DFT results

r2SCAN gives SnCu$_2$MgTe$_4$ (space group I-42m) a computed smallest direct gap of 0.379 eV. Experiment gives CdSe (P63mc) a volume of 28.05 Å³/atom (diffraction). LDA gives wurtzite CdSe (space group P63mc) a V/N of 27.1 Å^3/atom. PBEsol gives Nb$_2$WC$_3$ (space group Amm2) an electronic density of states near the Fermi level (within about 0.2 eV) of 0.622 states/eV per atom, a VRH shear modulus G of 159.3 GPa, a modulus of elasticity (Hill average) of 410.2 GPa, a polarization-averaged intraband plasma energy of 4.383 eV, a ρ$_{0λ}$ averaged over transport directions of 10.04 10⁻¹⁶ Ω m² and a Poisson's ratio (Hill) of 0.288. PET-MAD-S 1.6 (machine-learned potential) predicts that NbZrGe$_2$Sb$_2$ (space group P4mm) has a VRH shear modulus G of 79.17 GPa, a modulus of elasticity (Hill average) of 186.8 GPa, a second-order elastic constant C$_{11}$ of 162.5 GPa, a second-order elastic constant C$_{12}$ of 69.71 GPa, a second-order elastic constant C$_{13}$ of 47.66 GPa and a second-order elastic constant C$_{33}$ of 222.1 GPa.